Computed values

Compound, Symmetry, System, Method, Remark, Result, expt.
SrCa8Sb6, R-3, "neutral Ar interstitial, 30-atom cell, from the pure elements", HSE06, -, formation energy 1.31 eV, -
BaPt2Ga2, "P4/nmm, #129", -, HISS, -, density of states within about 0.2 eV of the Fermi level 0.468 states/eV per atom, -
Ag2Cu7(100), "C2/m, #12", 5.2 Å film, r²SCAN, -, work function 4.39 eV, -
RuIr2NiAl4, P4mm, "(110) surface, 4.2 Å film", HSE06, -, density of states within about 0.2 eV of the Fermi level 0.346 states/eV per atom, -
K5AgO2Cl2, "Cmmm, #65", "neutral Va_{K} (14-fold site), 30-atom cell, from the pure elements", LDA, doubtful: it includes the strain energy of another functional's geometry, formation energy 2.54 eV, -
SnS, "P21/m, #11", "neutral Va_{S}, 32-atom cell, Sn-rich", r2SCAN+rVV10, -, formation energy 1.27 eV, -
LaPdSi, "Fdd2, #43", -, r²SCAN, -, lattice constant a 6.042 Å; lattice constant b 6.045 Å; lattice constant c 14.72 Å; density 6.756 g/cm³; mean distance to the nearest neighbour 2.710 Å; mean distance from Pd to its 3 nearest neighbours 2.460 Å, -
Ti3Ru(010), "Immm, #71", 4.4 Å film, LDA, -, calculated band gap 0.00 eV, -
stishovite (SiO2), -, "Mg_{Si}, 1 in 16", HSE06, -, calculated widest gap near the Fermi level 7.068 eV; calculated gap between filled and empty levels 0.000 eV, "undoped SiO2 (P42/mnm): optical gap = 8.75 eV (single crystal, 290 K, optical absorption threshold)"
YMnGe, -, "(001)-oriented film, about 14 Å thick (on the ordered crystal's own axes)", r²SCAN, -, density of states within about 0.2 eV of the Fermi level 0.763 states/eV per atom; spin polarisation near the Fermi level 14.94 %; largest spin moment on one atom 3.361 μB, -
RuPdGa2, "P4/mmm, #123", -, PBEsol, -, elastic constant C13 141.2 GPa; elastic constant C33 283.1 GPa; elastic constant C44 66.29 GPa; Poisson's ratio (Hill average) 0.337; longitudinal speed of sound in a polycrystal 5.228 km/s; transverse speed of sound in a polycrystal 2.592 km/s, -
Sb2Se2Te, R3m, "Ta substituting for Sb (next to 6 Se), 1 in 14", r2SCAN+rVV10, -, substitution energy -0.23 eV, -